Computed values

formula; symmetry; system; theory; remark; result; experimental value
FeNi2Te4; C2/m; -; PBEsol; -; "DOS within ~0.2 eV of EF 0.810 states/eV per atom; isotropic shear modulus μ (Hill approximation) 46.31 GPa; Hill Young's modulus EH 120.5 GPa; νH 0.301; longitudinal acoustic velocity (polycrystalline average) 4.382 km/s; transverse elastic wave velocity in the polycrystal 2.339 km/s"; -
IrPdO4; Cmmm; -; AM05; doubtful: it includes the strain energy of another functional's geometry; enthalpy of formation -0.54 eV atom⁻¹; -
ZnHfO3; R3c; uniaxial strain ∥ [1-100]: +0.75%; r2SCAN; without LO-TO splitting; highest Γ-point phonon frequency 756 1/cm; -
Cu2TlGaSe4; I-4; -; PBEsol; -; "transverse elastic wave velocity in the polycrystal 1.917 km/s; Debye temperature from elastic constants 224.2 K"; -
VTa2; I4/mmm; -; r2SCAN; -; "300 K lattice-scattering resistivity in the basal plane 23.44 μΩ-cm; phonon-limited electrical resistivity ρc at 300 K 36.43 μΩ-cm; electron-phonon coupling constant λ 1.214; 300 K electron mean free path 2.029 nm"; -
RuGa2Al6; P-62m; -; AM05; -; DOS within ~0.2 eV of EF 0.280 states/eV per atom; -
CsKPdC2; P3m1; -; HSE06; -; calculated direct gap Eg,dir 2.506 eV; -
Ga2Al2P3Sb; R3m; under +4.5% shear between [0001] and [1-100]; LDA; -; "total energy per atom referenced to zero strain 5.427 meV atom⁻¹; shear component of the stress tensor 1.805 GPa"; -
V4Co4SiGe3; P-43m; at 4 GPa; revM11; -; calculated direct gap Eg,dir 6.396 eV; -
LaPdPt4; Cmmm; using the LaPdNi4 cell parameters; r2SCAN; -; calculated energy band gap 0.00 eV; -
NaHClBr; Cm; -; HISS+SOC; -; calculated energy band gap 6.21 eV; -
InGa3Al2N6; Pmm2; -; r2SCAN; -; effective mass of electrons 0.21 m₀; -
Bi2TeO6; Ccce; using the Bi2SeO6 cell parameters; PBEsol; -; lowest ω_opt(Γ) (< 0 if imaginary) -68.40 1/cm; -
YZn3Ni2; Cmmm; -; LDA; -; DOS within ~0.2 eV of EF 0.574 states/eV per atom; -
Nb2GaC MAX phase; P63/mmc; +2.4% biaxial strain in the (11-20) plane; r2SCAN; -; "unit cell dimension a 3.182 angstrom; lattice parameter c 13.88 angstrom; mass per unit volume 7.457 g/cm^3; average nearest-neighbor distance 2.359 angstrom; smallest first-neighbour distance of niobium 2.187 angstrom; first-shell Nb bond distance (max.) 2.224 angstrom"; unstrained Nb2GaC (P63/mmc): a = 3.13, c = 13.56 Å, density 7.73 g/cm³
SrZnO2; Pnma; -; PET-OMAD-S (machine-learned potential); -; volume per atom 13.5 Å³ per atom; volume 13.90 Å³/atom (diffraction)
SrAu; R-3m; -; PET-MAD-S 1.6 (machine-learned potential); -; enthalpy of formation -0.64 eV atom⁻¹; -
Zn5AuCu2; I4/mmm; using the Pd5AuCu2 cell parameters; PBEsol; doubtful; room-temperature resistivity 6.4 μΩ-cm; -
Pt7Ni2; P-31m; at 5 GPa; r2SCAN; without LO-TO splitting; highest Γ-point phonon frequency 212 1/cm; -
H4MgCdO4; P1; -; r2SCAN; -; static dielectric constant 7.0; -
LaAlTa2O8; Cmmm; -; evGW@r2SCAN; -; calculated direct gap Eg,dir 5.130 eV; -
Li2InCl3; P-4m2; at 4 GPa; LDA; -; volume per atom 19.0 Å³ per atom; -
CrIr3; Pm-3m; +3% uniaxial strain along [111]; optB86b-vdW; -; "DOS within ~0.2 eV of EF 0.764 states/eV per atom; average band velocity magnitude at EF 5.354 10⁵ m/s; spin polarization around the Fermi energy 41.62 %; largest local spin magnetic moment μ_spin 1.727 Bohr magnetons; total energy per atom referenced to zero strain 23.09 meV atom⁻¹; uniaxial tensile stress (negative in compression) 17.48 GPa"; -
TiRu3; P6_3/mmc; using the MoRu3 cell parameters; HSE06; doubtful; DOS within ~0.2 eV of EF 0.959 states/eV per atom; -
NdFeSi3; I4mm; -; SevenNet-0 (machine-learned potential); -; volume per atom 16.6 Å³ per atom; -
GeH3Cl; Cmc2_1; -; rev-vdW-DF2; -; lowest ω_opt(Γ) (< 0 if imaginary) 49.99 1/cm; -
BaZnGe; P6_3/mmc; -; r2SCAN+rVV10; -; calculated energy band gap 0.00 eV; -
Cd2Hg3STe4; Cm; -2.4% uniaxial strain along [010]; PBEsol; without LO-TO splitting; highest Γ-point phonon frequency 257 1/cm; -
Zr4Fe2Ni2Bi3Sb; C2; -; LDA+U; -; calculated direct gap Eg,dir 0.909 eV; -
Li2AuGa; F-43m; -; optB88-vdW; -; volume per atom 15.2 Å³ per atom; volume 14.81 Å³/atom (diffraction)
ScLiSe2; P-3m1; -; rSCAN; -; calculated energy band gap 1.35 eV; -
wurtzite BN; -; uniaxial strain ∥ [11-20]: +1.2%; PET-MAD-S 1.6 (machine-learned potential); -; "total energy per atom referenced to zero strain 2.340 meV atom⁻¹; uniaxial tensile stress (negative in compression) 10.40 GPa"; -